PW91 run on tetragonal TiScBi2O6 (I4/m, tetragonal) (remark: doubtful: it includes the strain energy of another functional's geometry) finished: ΔEf = -2.24 eV atom⁻¹
PBE+U run on trigonal Mn2Na8K6O9 (P-3, trigonal) finished: ΔEf = -1.47 eV atom⁻¹
revPBE run on tetragonal ordered InAs0.5Sb0.5 (P-4m2, tetragonal) finished: ΔEf = -0.19 eV atom⁻¹
MACE-MPA-0 (machine-learned potential) run on orthorhombic Pd5PtFeMn (Pmmm, orthorhombic) finished: ΔEf = -0.20 eV atom⁻¹
PBE run on monoclinic ordered In0.25Ga0.75P0.75As0.25 (Cm, monoclinic) finished: ΔEf = -0.35 eV atom⁻¹
PBE run on trigonal Zn2Ni2Ca3Si4 (P-3m1, trigonal) finished: ΔEf = -0.30 eV atom⁻¹
PBE+U run on monoclinic Co4Rb2O7 (C2/m, monoclinic) finished: ΔEf = -1.34 eV atom⁻¹
optB88-vdW run on monoclinic ordered Mg0.375Zn0.625O (Pm, monoclinic), ordered Pm structure with 46% unlike-atom pairs finished: ΔEf = -2.21 eV atom⁻¹
r2SCAN+rVV10 run on LaIr3Ge2 (P6/mmm) finished: ΔEf = -0.72 eV atom⁻¹
AM05 run on GeSi3 (P-4m2) finished: ΔEf = 0.01 eV atom⁻¹
SCAN run on orthorhombic Al2SiO5 (Cmcm, orthorhombic) (remark: doubtful: it includes the strain energy of another functional's geometry) finished: ΔEf = -3.20 eV atom⁻¹; vs measured: Al2SiO5 (sillimanite, Pnma): formation enthalpy -2587.8 kJ/mol (298 K)
PBE+U run on trigonal CrMnCuF6 (P-31c, trigonal) finished: ΔEf = -2.56 eV atom⁻¹
PBEsol run on orthorhombic NiPtCoCu (Pmmm, orthorhombic) (remark: doubtful: it includes the strain energy of another functional's geometry) finished: ΔEf = 0.02 eV atom⁻¹
PBEsol run on KTaO3 (Pm-3m), started as R3c finished: ΔEf = -2.72 eV atom⁻¹; vs measured: formation enthalpy -2.919 eV/atom (perovskite, powder, calorimetry)
r2SCAN run on Fe2Co (I4/mmm) (remark: not the ground state; doubtful: it includes the strain energy of another functional's geometry) finished: ΔEf = 0.10 eV atom⁻¹
PET-MAD-S 1.6 (machine-learned potential) run on Rb2AuGaCl6 (Fm-3m) finished: ΔEf = -1.46 eV atom⁻¹
MACE-MPA-0 (machine-learned potential) run on tetragonal Hf5Te4 (I4/m, tetragonal) finished: ΔEf = -0.68 eV atom⁻¹
PBE+D3(BJ) run on trigonal ordered GaTe0.5Se0.25S0.25 (P3m1, trigonal) finished: ΔEf = -0.42 eV atom⁻¹
r2SCAN run on MnMgBr4, sheet finished: ΔEf = -1.59 eV atom⁻¹
PET-OMAD-S (machine-learned potential) run on rhombohedral Sc3Y2N5 (R-3m, rhombohedral) finished: ΔEf = -1.96 eV atom⁻¹
PBE run on YGe2SbS5, sheet finished: ΔEf = -0.71 eV atom⁻¹
MACE-MPA-0 (machine-learned potential) run on tetragonal Al8FeLa2 (P4/mmm, tetragonal) finished: ΔEf = -0.30 eV atom⁻¹
PET-MAD-S 1.6 (machine-learned potential) run on Y2InN3 (Immm) finished: ΔEf = -1.33 eV atom⁻¹
PBE run on orthorhombic ordered TiNCl0.5Br0.5 (Pmm2, orthorhombic) (remark: doubtful: it includes the strain energy of another functional's geometry) finished: ΔEf = -1.52 eV atom⁻¹